First-principles data

[r2SCAN+rVV10] C8H8N8O7 (space group P-1, No. 2): mh at 3° to [001] = 11 m₀, mh* (4° from b*) = 26 m₀
[r2SCAN shifted to the HSE06 gap] LiGaCl4 (space group P21/c, No. 14): nb(589 nm) = 1.68, 589 nm refractive index for polarization 37° off the c-axis = 1.70, principal refractive index at 589 nm (40° from a) = 1.72
[r2SCAN shifted to the HSE06 gap] Ruddlesden-Popper Sr2TiO4 (space group I4/mmm, No. 139): static refractive index n(0) = 2.05, electronic dielectric constant = 4.21, refractive index at 589 nm = 2.11, zero-frequency electronic birefringence Δn(0) = 0.030, Δn at 589 nm = 0.032, Abbe coefficient = 24 [measured: electronic permittivity 4.5 (powder, infrared reflectivity fit)]
[r2SCAN with spin–orbit coupling] Ca2RhO4 (space group Cmmm, No. 65): orbital moment μL of Rh for b-axis magnetisation = 0.168 Bohr magnetons, Rh orbital magnetic moment (spin quantization axis along c) = 0.089 Bohr magnetons
[r2SCAN] NaLi2IrCl6 (space group R3, No. 146): cohesive energy with SOC = 3.33 eV/atom
[r2SCAN+rVV10] CeCd2I8 (space group C2/m, No. 12): EFG tensor eigenvalue Vzz for Cd = -8.13 ×10²¹ V/m², η of the EFG at Cd = 0.34
[r2SCAN] Ca2MnAlS5 (space group Cmc21, No. 36): magnitude of the Al quadrupole coupling constant = 5.09 MHz, frequency of the uppermost Al NQR line = 1.39 MHz
[r2SCAN] TiAuZn (space group P-62m, No. 189): EFG tensor eigenvalue Vzz for Ti = -2.47 ×10²¹ V/m², η of the EFG at Ti = 0.68, magnitude of the Ti quadrupole coupling constant = 14.8 MHz, frequency of the uppermost Ti NQR line = 3.01 MHz, EFG tensor eigenvalue Vzz for Zn = 3.20 ×10²¹ V/m², η of the EFG at Zn = 0.09
[r2SCAN+U] Bi2CoRhO6 (space group P21/c): plasma energy = 1.31 eV, rms electron group velocity at EF = 1.90 ×10⁵ m/s, ρλ = 58.2 ×10⁻¹⁶ Ω m², ħω_p,min = 0.97 eV, largest principal plasma frequency = 1.57 eV, best-axis ρλ = 41.7 ×10⁻¹⁶ Ω m²
[r2SCAN] Y3TaO7 (space group P1, No. 1): mean Bader charge on yttrium atoms = 2.23 e, mean Bader charge on tantalum atoms = 2.97 e, mean Bader charge on oxygen atoms = -1.38 e
[r2SCAN] Sc3NbRh4 (space group P4/mmm, No. 123): real part of the dielectric function at 633 nm = -5.3, Im(ε) at 633 nm = 15
[r2SCAN] NdTeF (space group P4/nmm, No. 129): F 2p orbital occupancy per atom = 5.6, normalized first moment of the occupied F 2p projected density of states about the VBM = -6.67 eV
[r2SCAN] Lu2Ni3Si5 (space group Ibam, No. 72): NN Ni–Si separation = 2.23 Å, NN Lu–Si separation = 2.80 Å
[r2SCAN] Ti5RhGa2 (space group I4/mmm): Ga 4p orbital occupancy per atom = 2.6, occupied Ga 4p band centre relative to EF = -2.91 eV
[r2SCAN+U] Sr2NiReO6 (space group I4/m): Ni 3d orbital occupancy per atom = 8.1, occupied Ni 3d band centre relative to EF = -4.78 eV, Re 5d orbital occupancy per atom = 4.1, occupied Re 5d band centre relative to EF = -6.46 eV, O 2p orbital occupancy per atom = 5.1, occupied O 2p band centre relative to EF = -4.74 eV
[r2SCAN+rVV10] Na3Ce2PuTe6 (space group C2/m): Ce 5d orbital occupancy per atom = 1.8, Ce 4f orbital occupancy per atom = 1.2, normalized first moment of the occupied Ce 4f projected density of states about the VBM = -0.22 eV, Pu 6d orbital occupancy per atom = 2.1, Pu 5f orbital occupancy per atom = 5.3, normalized first moment of the occupied Pu 5f projected density of states about the VBM = -1.08 eV
[r2SCAN] Pd5Cu5Au2 (space group C2/m, No. 12): reflectance (λ = 450 nm) = 54 %, reflectance (λ = 550 nm) = 60 %, reflectance (λ = 633 nm) = 63 %, reflectance (λ = 650 nm) = 64 %
[r2SCAN] LaPdSn3 (space group Pmn21, No. 31): unscreened free-electron (Drude) plasma energy = 3.03 eV, lowest bare plasma energy over all polarisations = 2.05 eV, energy of the lowest-lying plasmon = 12.29 eV, negative of the ratio of the real to the imaginary part of the permittivity at 633 nm = 0.03, solar-weighted absorptance of an optically thick sample = 39 %, visible transmittance T_vis at a film thickness of 10 nm = 17 %
[r2SCAN] Y6NiRh (space group Pmc21, No. 26): V/N = 27.0 Å3/atom
[r2SCAN] BaNbO3 (space group P63/mmc, No. 194): electron band mass = 1.10 m₀
[r2SCAN+U+rVV10] LiTlMnBr4 (space group I-4): average spin moment ms per Mn site including the moments it induces = 5 Bohr magnetons
[r2SCAN] ordered Mg0.5Zn2.5Ag2 (space group P4/mmm, No. 123): DOS at EF = 0.23 per eV per atom
[r2SCAN+U] FeTiF6 (space group P-1, No. 2): mean atoms-in-molecules (AIM) basin volume for Fe = 9.5 Å³, mean atoms-in-molecules (AIM) basin volume for Ti = 6.5 Å³, mean atoms-in-molecules (AIM) basin volume for F = 15.0 Å³
[r2SCAN] La2RhPt3Sn4 (space group P-4m2): plasma energy = 3.71 eV, rms electron group velocity at EF = 4.56 ×10⁵ m/s, ρλ = 16.9 ×10⁻¹⁶ Ω m², ħω_p,min = 1.79 eV, largest principal plasma frequency = 4.37 eV, best-axis ρλ = 12.3 ×10⁻¹⁶ Ω m²